{"formula": "orthorhombic FeAl", "sg": "Imma, No. 74", "case": "at 6 gigapascals", "xc": "GGA-PBEsol", "volume per atom [Å3/atom]": 11.3, "experiment": "FeAl (Pm-3m) at ambient pressure: volume = 12.32 Å³/atom (diffraction)"}